Li2FeO2 (space group Immm) was studied in r2SCAN+U, where its shear modulus equals 50 GPa and its Young's modulus equals 128 GPa. Ba4CaTeO8 (space group Cmmm) was studied in G₀W₀@r2SCAN, where its computed band gap by G0W0 equals 4.90 eV. Within HSE06 hybrid DFT, Na2AgAs (space group Pnma) is found to have a computed least direct gap of 1.43 eV. Ti7O6N3 (space group P-31m) was studied in r2SCAN meta-GGA, where its volume equals 10.2 Å³/atom. Within r2SCAN+rVV10, SbP5 (space group P2/m) is found to have a volume of 22.5 Å³/atom. Ti6Ta3Au4C6H (space group R3m) was studied in r2SCAN meta-GGA, where its energy of formation equals -0.74 eV/atom. Within r2SCAN meta-GGA, D019 Ni3Sn is found to have a volume of 12.5 Å³/atom. As measured, Ni3Sn (P63/mmc) has a volume of 12.89 Å³/atom (diffraction). LaAcN2 (10-1) (space group Cm) (atoms: as cut) was studied in band alignment in G0W0 (on r2SCAN's bands), where its ionisation energy by G0W0 equals 3.55 eV and its electron affinity by G0W0 equals 2.07 eV. MnRuIrSn (space group F-43m) was studied in r2SCAN meta-GGA, where its bulk modulus equals 210 GPa. Within r2SCAN meta-GGA, the (001) surface of TaNi2Pt (space group I4/mmm) (no spin) is found to have a surface energy of 2.59 J/m2. TiRh3Ga2 (space group Cmmm) was studied in GGA-PBEsol, where its volume equals 13.7 Å³/atom. CrNb4V2SiO20 (001) (space group P-4) was studied in r2SCAN meta-GGA, where its semilocal ionisation energy equals 9.07 eV and its semilocal electron affinity equals 6.87 eV. Rb2PdPt (001) (space group P21/m) was studied in r2SCAN meta-GGA, where its surface energy equals 0.16 J/m2. LuAgSe2 (space group Pnma) was studied in HSE06 hybrid DFT, where its computed band gap equals 2.58 eV. TiNbV2O9Cl (001) (space group P4/n) was studied in r2SCAN+U+rVV10, where its ionization energy equals 8.52 eV. Cu6As (12-30) (space group P63/m) was studied in r2SCAN meta-GGA, where its surface energy equals 1.06 J/m2.